Simulation summary

Bi2Se3 (P21/m)
functional: PET-MAD-S 1.6 (machine-learned potential)
V/N: 32.0 Å^3/atom
lab value: Bi2Se3 (R-3m): volume = 28.38 Å³/atom (diffraction)

Al3 As2 P1 (P3m1), biaxial ε∥ = +1.6%, (0001) plane
functional: PET-OMat-S+D3(BJ) (machine-learned potential)
strain-induced change in total energy: 5.757 meV atom⁻¹
mean in-plane stress (negative in compression): 2.581 GPa

Cd4 O3 Se1 (Cm)
functional: PBEsol
DOS within ~0.4 eV of EF: 0.122 states/eV per atom

ordered In₀.₅Al₀.₅N (R3̄m), biaxial ε∥ = +1.6%, (112̄0) plane
functional: r²SCAN
V/N: 10.7 Å^3/atom